Simulation summary

[GGA-PBEsol] hP12-WB2 in P63/mmc: mean atomic volume = 9.1 A^3/atom [measured: volume = 8.91 Å³/atom (diffraction)]
[r²SCAN] Rh2Ni3 in I4/mmm: mean atomic volume = 12.1 A^3/atom